LDA predicts that a 2D form of Ge2Sb2S5 has a calculated band gap of 0.5 eV.
optB88-vdW gives Pd2TeSe3 (space group Pc) (-4.5% biaxial strain in the (001) plane, other dimensions held) a calculated band gap of 0.0 eV.
PBE+D3 gives a 2D form of Al2BN3 (+2% biaxial strain in its plane) a calculated band gap of 3.5 eV.
GGA-PBE predicts that WRuIr2 (space group Pmm2) (+1% uniaxial strain along [001]) has a calculated band gap of 0.0 eV.
GGA-PBE predicts that Cd4SeS3 (space group P-43m) has a calculated band gap of 1.0 eV.
HSE06+D3(BJ) predicts that ZnSiO3 (space group Cm) (+2% uniaxial strain along [001]) has a calculated band gap of 2.8 eV.
r²SCAN0 gives TiSi2-type RuAl2 (-1% uniaxial strain along [100]) a calculated band gap of 1.3 eV. In experiments on unstrained RuAl2 (Fddd), the band gap is 0.3 eV (polycrystal, 95% dense, Arrhenius fit of resistivity above 500 K).
GGA-PBEsol predicts that hexagonal molybdenum monophosphide (-1.5% biaxial strain in the (0001) plane, other dimensions held) has a calculated band gap of 0.0 eV. Experiment gives unstrained MoP (P-6m2) a band gap of 0 eV (a metal, no gap).
GGA-PBEsol predicts that TiVO4 (space group I-4m2) has a calculated band gap of 0.0 eV.
revTPSS predicts that SrCaTiSnO6 (space group I-4) has a calculated band gap of 3.0 eV.
r²SCAN predicts that PtPd3Ge2Si2 (space group Pm) (+3.38% shear strain between [100] and [010]) has a calculated band gap of 0.0 eV.
GGA-PBEsol gives CuAlNBr (space group I212121, No. 24) (+1.6% biaxial strain in the (001) plane) a calculated band gap of 0.2 eV.
LDA gives KHgCl3 (space group Pm-3m) a calculated band gap of 0.0 eV.
AM05+SOC gives CsCl-type SiRu (space group Pm-3m, No. 221) (+1.6% biaxial strain in the (001) plane, other dimensions held) a calculated band gap of 0.0 eV. In the lab, unstrained SiRu (P213) shows a band gap of 0.26 eV (electrical transport).
GGA-PBE gives La2PbSnO6 (space group R-3, No. 148) (+2% biaxial strain in the (0001) plane) a calculated band gap of 2.3 eV.
LDA gives Pt2HgCoO4 (space group P2/m, No. 10) a calculated band gap of 0.0 eV.
PBE0@PBE gives PbHfMoO6 (space group F-43m) (on the lattice of BaHfMoO6) a calculated band gap of 3.7 eV.
r²SCAN+D3(BJ) gives B2NP (space group P-6m2, No. 187) (at 3 GPa) a calculated band gap of 0.5 eV.
optB88-vdW gives CaHfTa2O8 (space group P2) (-1.6% uniaxial strain along [001]) a calculated band gap of 4.0 eV.
GGA-PBEsol predicts that CaSrRu2O6 (space group Amm2, No. 38) has a calculated band gap of 0.0 eV.
LDA gives TaWMo (space group Fmm2, No. 42) (-1.6% biaxial strain in the (001) plane) a calculated band gap of 0.0 eV.
PBE0 predicts that Sc2LaAlO6 (space group R3, No. 146) (on the lattice of Sc2InAlO6) has a calculated band gap of 6.8 eV.
HSE06 predicts that hafnium zirconate (space group Pc, No. 7) (-1.5% biaxial strain in the (001) plane) has a calculated band gap of 5.8 eV.
GGA-PBE gives ScCu2InO4 (space group P2/m) (+1% biaxial strain in the (001) plane, other dimensions held) a calculated band gap of 1.2 eV.
LDA predicts that GaAlN2 (space group P3m1, No. 156) has a calculated band gap of 3.2 eV.
PW91 gives B1 zinc monoxide a calculated band gap of 0.8 eV. Experiment gives ZnO (P63mc) a band gap of 3.2 eV (bulk).
vdW-DF-cx gives a 2D form of MoSTe a calculated band gap of 1.1 eV.
LDA gives HfWTi2O8 (space group Pmm2, No. 25) (-0.75% biaxial strain in the (001) plane) a calculated band gap of 0.0 eV.
GW (G₀W₀@PBEsol) gives ScInN2 (space group R-3m, No. 166) a calculated band gap of 3.0 eV.
LDA gives a 2D form of germanium(II) selenide (+1.5% biaxial strain in its plane) a calculated band gap of 1.0 eV.
B3LYP predicts that gadolinium sesquioxide (space group P-3m1, No. 164) (on the lattice of La2O3) has a calculated band gap of 5.2 eV. Experimentally, unstrained Gd2O3 (Ia-3) has a band gap of 5.3 eV (approximate).
GGA-PBE gives PtP2SnSe6 (space group C2, No. 5) (-1% uniaxial strain along [001]) a calculated band gap of 0.5 eV.